r²SCAN+D3(BJ) predicts that C₄H₆Cl₁₀Ge₄ (P-1) (+0.5% uniaxial strain along [010]) has a V/N of 19.4 Å³/atom. r²SCAN+D3(BJ) gives Bi₂Se₂Te (R3m) (+2% biaxial strain in the (0001) plane) a V/N of 31.4 Å³/atom. In the lab, unstrained Bi2Se2Te (R-3m) shows a volume of 29.43 Å³/atom (diffraction). WC predicts that AgAu₂InSn₂ (P-4m2) has a V/N of 23.2 Å³/atom. DFT (r2SCAN) predicts that Y3ScO6 (R3) (+0.8% uniaxial strain along [0001]) has a V/N of 13.8 Å³/atom.